DFT results

h-scandium nitride by GGA-PBEsol → mean atomic volume 13 Å3/atom; vs observed: ScN (Fm-3m): volume 10.94 Å³/atom (diffraction)
trigonal ZrSiC2 (P3m1, no. 156) by LDA (remark: doubtful: it includes the strain energy of another functional's geometry) → ΔH_f 0.0 eV per atom
trigonal ZrTiSe4 (P-3m1, no. 164) by rev-vdW-DF2 → ΔH_f -1.2 eV per atom
tetragonal Zn3Cr2Li3 (P4mm, no. 99) by SevenNet-l3i5 (machine-learned potential) (remark: doubtful: it relaxed to a cell whose proportions differ from the given one's by over 8%) → mean atomic volume 15 Å3/atom
tetragonal ZnCu2Ni (P4/mmm, no. 123) by GGA-PBE → density of states N(E) averaged over approximately E_F ± 0.2 eV 0.274 states/eV per atom, average Fermi velocity 6.673 10⁵ m/s
BaTi2HfO6 (P4/mmm), on the lattice of SrTi2HfO6 by LAK → density of states N(E) averaged over approximately E_F ± 0.2 eV 0.483 states/eV per atom
tetragonal CdPbF4 (P4/mmm, no. 123) by LDA → ΔH_f -2.4 eV per atom
rhombohedral AlGaIn2Sb4 (R3m, no. 160) by LDA (remark: without LO-TO splitting) → highest Γ-point phonon frequency 318 cm-1
tetragonal CdPbS2 (P4/mmm, no. 123) by r2SCAN+rVV10 → mean atomic volume 23 Å3/atom
orthorhombic VBiN2F2 (Cmmm, no. 65), +6.75% shear strain between [001] and [100] by MACE-MPA-0 (machine-learned potential) → strain energy per atom 13.68 meV/atom, tangential stress 4.543 GPa
La5YO9 (P3m1), -1.2% biaxial strain in the (0001) plane by GGA-PBE → strain energy per atom 3.477 meV/atom, mean in-plane stress σ_∥ (positive = tensile) -2.830 GPa
LiScO2 (I41/amd) by MACE-MPA-0+D3(BJ) (machine-learned potential) → ΔH_f -3.2 eV per atom
rock-salt titanium carbide (Fm-3m, no. 225) by optB88-vdW → mean atomic volume 10 Å3/atom; vs observed: volume 10.13 Å³/atom (diffraction)
monoclinic Ga4ScYN6 (Cm, no. 8), +2.4% biaxial strain in the (001) plane, other dimensions held by rev-vdW-DF2 → effective mass of electrons 0.39 m₀
orthorhombic PbCoGe2O7 (Cmcm, no. 63) by PBE+U → a-axis length 5.461 Å, unit-cell parameter b 15.91 Å, lattice parameter c 7.435 Å
YGa2InN4 (P2/m) by GGA-PBE (remark: doubtful: it includes the strain energy of another functional's geometry) → ΔH_f -0.3 eV per atom